Simulation summary

Formula, Space group, System, Method, Remark, Result, lab value
Al1 As2 B1, P-4m2, uniaxial [100] strain of -0.5%, MACE-MPA-0 (machine-learned potential), -, strain energy 0.143 meV per atom; uniaxial stress (tension positive) -0.494 GPa, -
antifluorite Na2Se, Fm-3m, at 1 GPa, vdW-DF, -, theoretical smallest valence-to-conduction band gap at the same k-point 2.284 eV, -
griceite (LiF), -, -, DFT-PBEsol, without LO-TO splitting, highest-frequency Γ mode without LO–TO splitting 315 cm⁻¹, highest zone-centre phonon 305.2 cm⁻¹
HfWN, P3m1, -, SevenNet-0 (machine-learned potential), -, G_VRH 75.88 GPa; Young's modulus (Voigt–Reuss–Hill average) 206.9 GPa; c11 340.7 GPa; c12 190.6 GPa; c13 198.0 GPa; c33 435.8 GPa, -
cubic CdS, F-43m, "biaxial ε∥ = -2.25%, (111) plane", DFT-PBE, -, volume per atom 25.2 Å³/atom, unstrained CdS (F-43m): volume 24.81 Å³/atom (diffraction)
Al4As3Sb, P3m1, -, DFT-PBEsol, -, a-axis length 4.091 angstrom; unit cell dimension c 13.49 angstrom; density 3.861 g/cm^3; ⟨dNN⟩ 2.488 angstrom, -
zinc blende CdTe, F-43m, "+1.5% (001) biaxial strain, out-of-plane dimension fixed", DFT-PBEsol, -, directionally averaged hole effective mass (harmonic mean) 0.123 m_0; strain energy 3.557 meV per atom; average in-plane stress (σxx + σyy)/2 (tensile > 0) 1.241 GPa, "unstrained CdTe (zincblende, F-43m): hole mass 0.66 m_e"
pyrite FeS2, Pa-3, at 10 GPa, DFT-HSE06, -, theoretical smallest valence-to-conduction band gap at the same k-point 1.778 eV, -
magnesium antimonide (Mg3Sb2), P-3m1, under an applied pressure of 1 GPa, DFT-PBE, doubtful: the gap is so narrow that the bands may be crossed or inverted, theoretical smallest valence-to-conduction band gap at the same k-point 1.216 eV, -
Nb, Im-3m, under an applied pressure of 15 GPa, DFT-PBEsol, doubtful, electron-phonon coupling strength λ 1.462; mean free path le of conduction electrons at 300 K 3.099 nm, "Nb (bcc, Im-3m) at ambient pressure: electron–phonon coupling constant 1.04 (tunnelling, proximity electron tunneling spectroscopy)"
intermetallic MgNi2Sn, Fm-3m, -, MACE-MPA-0 (machine-learned potential), -, formation energy -0.28 eV atom⁻¹, -
α-Sn, Fd-3m, -, DFT-PBEsol, -, B0 42 GPa, bulk modulus 42.5 GPa (semiconducting form)